Within r2SCAN, HfAl3C3Si (R3m) is found to have a ΔEf of -0.1 eV per atom.
NaAlSe2 (I-42d) was studied in PBEsol, where its V/N equals 26 A^3/atom. In the lab, NaAlSe2 (C2/c) shows a volume of 24.88 Å³/atom (diffraction).